Simulation summary

Compound & Symmetry & Case & Method & Remark & Result & experiment \\
\hline
Sn$_{2}$Pd$_{2}$AgNi & P3m1 & - & PBEsol & - & density 10.55 g/cm³; mean distance to the nearest neighbour 2.649 Å; lattice constant a 4.466 Å; lattice constant c 5.620 Å; mean distance from the Sn site to its 14 nearest neighbours 2.984 Å & - \\
Cd3PbSe2Te2 & Fmm2 & - & r²SCAN & - & density 5.817 g/cm³; mean distance to the nearest neighbour 2.742 Å; lattice constant a 8.930 Å; lattice constant b 9.819 Å; lattice constant c 12.47 Å; mean distance from the Cd site to its 6 nearest neighbours 3.285 Å & - \\
carbon dioxide & P4$_{2}$/mnm & - & SevenNet-l3i5 (machine-learned potential) & - & energy relative to the Cc structure 735.5 meV/atom & - \\
full-Heusler AlRu$_{2}$Ti & - & - & TM & - & volume 13.8 Å³/atom & - \\
PbRhTiLi & F$\bar{4}$3m & using the LiZrRhPb cell parameters & PBEsol & - & bulk modulus 88 GPa & - \\
B1 potassium bromide & - & uniaxially strained by +3% along [111] & DD-RSH-CAM & - & calculated smallest direct gap 7.574 eV & unstrained KBr (Fm-3m): band gap = 7.6 eV \\
Al$_{3}$Ga$_{4}$N$_{3}$Sb$_{4}$ & R3m & - & SCAN+rVV10 & - & density of states within about 0.4 eV of the Fermi level 0.241 states/eV per atom & - \\
SnIrTiLi & F$\bar{4}$3m & - & PBEsol & without LO-TO splitting & top optical phonon 409 cm-1 & - \\
PdCuMg$_{4}$Ge$_{2}$ & P$\bar{6}$m2 & uniaxially strained by -1% along [1$\bar{1}$00] & PBEsol & - & calculated band gap 0.00 eV & - \\
MgCd2Zn3Te6 & P3m1 & - & r²SCAN & - & volume 31.6 Å³/atom & - \\
ordered Mg$_{0.25}$Zn$_{0.75}$Se & P$\bar{4}$3m & - & r²SCAN & - & mean electron mass 0.15 m_e & - \\
Sn$_{2}$Ru & Fm$\bar{3}$m & - & PBEsol & - & volume 21.0 Å³/atom & Sn2Ru (I4/mcm): volume = 19.37 Å³/atom (diffraction) \\
SnMn$_{4}$C$_{2}$As & P$\bar{6}$m2 & using the Mn$_{4}$GeC$_{2}$As cell parameters & LDA & - & net moment 0.56 μB/atom & - \\
Ga2AlBP3Sb & P3m1 & +1.5% biaxial strain in the (0001) plane, other dimensions held & HSE06 & - & density of states within about 0.2 eV of the Fermi level 0.052 states/eV per atom & - \\
Sn4Ge5Si5 & R3m & - & vdW-DF2 & - & volume 28.1 Å³/atom & - \\
ordered Mo$_{0.75}$W$_{0.25}$Te$_{2}$ & Imm2 & uniaxially strained by -2.4% along [100] & LDA & doubtful & hole mass (harmonic mean over directions) 0.646 m_e & - \\